First-principles data

Within HSE06+D3(BJ), Au2AsPSe8 [P1] is found to have a ΔEf of 0.03 eV per atom.
Within optB88-vdW, MnCo [Pm-3m] is found to have a magnetic moment of 2.01 Bohr magnetons per atom.
Within r2SCAN, Ga5N3As2 [R3m] (under 7.5 GPa) is found to have a softest optical mode frequency at q = 0 (negative if unstable) of 43.68 cm-1.
Within PBEsol, SrEuCu2As2 [P-3m1] (lattice fixed to that of SrCaCu2As2) is found to have a magnetic moment of 1.17 Bohr magnetons per atom.
MgHgZnSe3 [P3m1] was studied in HSE06, where its softest optical mode frequency at q = 0 (negative if unstable) equals 31.58 cm-1.
Within HSE06, K2Li4LaAcAs4 [C2/m] is found to have a theoretical VBM–CBM gap of 1.55 eV.
When unstrained Si2N2O (Cmc21) is measured, the volume is 11.76 Å³/atom (diffraction). disilicon dinitride oxide [Cmc21] ((010)-plane biaxial strain: -4.5%) was studied in r2SCAN, where its cell volume per atom equals 11.0 Å^3/atom.
Within PET-OMAD-S (machine-learned potential), CdIn4Sb4S [R3m] is found to have a cell volume per atom of 32.8 Å^3/atom.
LaFe2Si [R-3m] was studied in PBEsol (remark: without LO-TO splitting), where its highest Γ-point phonon frequency equals 419 cm-1.
Within HSE12+SOC, Ti2RuMoN4 [P-6m2] is found to have an average DOS within approximately ±0.2 eV of the Fermi level of 0.388 states/eV per atom.
Within PET-OMat-S (machine-learned potential), InBiSnS [R3m] is found to have a softest optical mode frequency at q = 0 (negative if unstable) of 37.87 cm-1.
AlSiP [P3m1] was studied in SCAN+rVV10, where its cell volume per atom equals 20.3 Å^3/atom.
InAl2NSb2 [Imm2] was studied in PET-MAD-S 1.6 (machine-learned potential), where its ΔEf equals -0.30 eV per atom.
Within rigid-ion Morse (force field), rutile stannic oxide ((100)-plane biaxial strain: -2.4%) is found to have a softest optical mode frequency at q = 0 (negative if unstable) of 168.7 cm-1.
Within PET-OMat-S (machine-learned potential), Mn5HgS2Te4 [P3m1] (remark: not the ground state; without LO-TO splitting) is found to have a highest Γ-point phonon frequency of 290 cm-1.
In the lab, ZnGeN2 (alloy, P63mc) shows a refractive index of 2.35 (film, at 632.8 nm, rutile prism coupling). Within PBEsol, chalcopyrite zinc germanium nitride is found to have a n_avg (long-wavelength limit, mean over directions) of 2.478.
tetragonal SrCuO2 (strained +4.5% in shear between [110] and [001]) was studied in PET-OMAD-S (machine-learned potential), where its total energy per atom referenced to zero strain equals 3.958 meV per atom and its shearing stress equals 2.225 GPa.
ZnAu [R-3m] (2:2 superlattice) was studied in r2SCAN, where its average DOS within approximately ±0.4 eV of the Fermi level equals 0.282 states/eV per atom, its intraband plasma frequency ωp (isotropic average) equals 8.130 eV, its unscreened plasma energy in the basal plane equals 8.580 eV, its Drude ħω_p (c-axis component) equals 7.145 eV, its bulk resistivity × MFP, directional mean equals 9.280 10⁻¹⁶ Ω m² and its ρλ perpendicular to the c-axis equals 8.077 10⁻¹⁶ Ω m².
Within HISS, Re4S3Se5 [P3m1] is found to have a theoretical VBM–CBM gap of 0.00 eV.
Within r2SCAN, AuCu6Zn [P4/mmm] is found to have a cell volume per atom of 12.5 Å^3/atom.
Cu2HfP2 [P-3m1] (at 2 GPa) was studied in PBEsol, where its cell volume per atom equals 14.6 Å^3/atom.
AlB3P4 [R3m] was studied in HSE06, where its theoretical Eg (direct) equals 2.188 eV.
Experiment gives NbPtSi (Pnma) a volume of 15.00 Å³/atom (diffraction). Within PBEsol, NbPtSi [P63mc] is found to have a cell volume per atom of 15.2 Å^3/atom.
YLuPBiO8 [I-4m2] was studied in r²SCAN+D3(BJ) (remark: without LO-TO splitting), where its highest Γ-point phonon frequency equals 1022 cm-1.
Within HSE06, Mg2PAt [I-42d] is found to have a theoretical VBM–CBM gap of 2.40 eV.
Within optB88-vdW, SiO2 [C2221] (+4.5% uniaxial strain along [001], other dimensions held) (remark: doubtful: the cell's symmetry or starting geometry may have kept it from a lower structure) is found to have a total energy per atom referenced to zero strain of 10.68 meV per atom and a uniaxial stress σ (positive in tension) of 1.464 GPa.
Within HSE06, In2SnS5 [P1] is found to have a cell volume per atom of 30.7 Å^3/atom.
Within r²SCAN+D3(BJ), Nb3S2 [I4/mmm] is found to have a cell volume per atom of 16.9 Å^3/atom.
Within LDA, WSi3C4 [Amm2] ((001)-plane biaxial strain: -4.5%, cell clamped out of plane) is found to have a theoretical VBM–CBM gap of 0.00 eV.
Within PET-OMat-S (machine-learned potential), Ca2CuIn [P4/mmm] is found to have a softest optical mode frequency at q = 0 (negative if unstable) of 82.54 cm-1.
Si3C [P3m1] (at 6 GPa) was studied in HSE06, where its theoretical VBM–CBM gap equals 0.00 eV.
SrCaOTe [P63mc] was studied in HSE06, where its cell volume per atom equals 28.1 Å^3/atom.